Simulation summary

Calculations on triclinic LuMoO₃ in P-1 (non-spin-polarized) with r²SCAN yield a volume of 11.9 Å³ per atom.
Calculations on monoclinic FeLa₂Te₄ in C2 with r2SCAN+rVV10 yield a volume of 31.6 Å³ per atom.
Calculations on monoclinic CuF₄Sc₂Te₂ in P2₁/c with r2SCAN+rVV10 yield a volume of 20.6 Å³ per atom.
With r²SCAN, we obtain for monoclinic GaMoO₆Y in P2₁/c a volume of 11.6 Å³ per atom.
With r2SCAN+U, we obtain for rhombohedral La₂LiMnO₆ in R-3 a volume of 11.4 Å³ per atom.
With r2SCAN+U, we obtain for triclinic Al₂FHMg₂MnO₁₉P₄V₃ in P1 a volume of 12.0 Å³ per atom.
With r2SCAN+U+rVV10, we obtain for rhombohedral H₂Ni₂O₃ in R-3m a volume of 7.9 Å³ per atom.
Calculations on monoclinic MgMnNiO₄ in C2/c with r2SCAN+U yield a volume of 10.2 Å³ per atom.
Calculations on monoclinic Co₂CuSe₃ in C2/m with r2SCAN+rVV10 yield a volume of 17.6 Å³ per atom.
With r²SCAN, we obtain for orthorhombic CFe₂GaTh in Cmcm a volume of 15.5 Å³ per atom.
Calculations on Cr2Sn2S5 in Pnma with HSE06+D3 yield a volume of 20.4 Å³ per atom.
With r²SCAN, we obtain for AlB2-type vanadium diboride in P6/mmm a volume of 7.8 Å³ per atom. As measured, it has a volume of 7.82 Å³/atom (diffraction).
Calculations on monoclinic FeTc₃Th₂ in C2/m (non-spin-polarized) with r²SCAN yield a volume of 18.6 Å³ per atom.
With r²SCAN, we obtain for orthorhombic BaFeSn in Pmma a volume of 30.1 Å³ per atom.
Calculations on NiAuO2(NO3) in P21/c with r2SCAN+rVV10 yield a volume of 11.1 Å³ per atom.
With r2SCAN+rVV10, we obtain for monoclinic CF₇Y in P2₁ a volume of 13.2 Å³ per atom.
With r²SCAN, we obtain for SrSc12S19 in P63/mmc a volume of 22.5 Å³ per atom.
Calculations on triclinic Al₂O₉W₂ in P-1 (non-spin-polarized) with r2SCAN+rVV10 yield a volume of 11.6 Å³ per atom.
Calculations on hexagonal As₃Cr₂V in P6₃/mcm with r²SCAN yield a volume of 16.7 Å³ per atom.
With r2SCAN+rVV10, we obtain for orthorhombic GdHfLiO₄ in Pnnm a volume of 12.4 Å³ per atom.
With r2SCAN+U+rVV10, we obtain for triclinic NiO₇W₂ in P-1 a volume of 11.2 Å³ per atom.
With r2SCAN+rVV10, we obtain for orthorhombic CO₂Ti₄ in Pmmm (non-spin-polarized) a volume of 10.8 Å³ per atom.
Calculations on orthorhombic B₃PtZr₃ in Amm2 with r²SCAN yield a volume of 13.5 Å³ per atom.
Calculations on tetragonal Mn₂O₆Pt in P4₂/mnm with r²SCAN yield a volume of 9.7 Å³ per atom.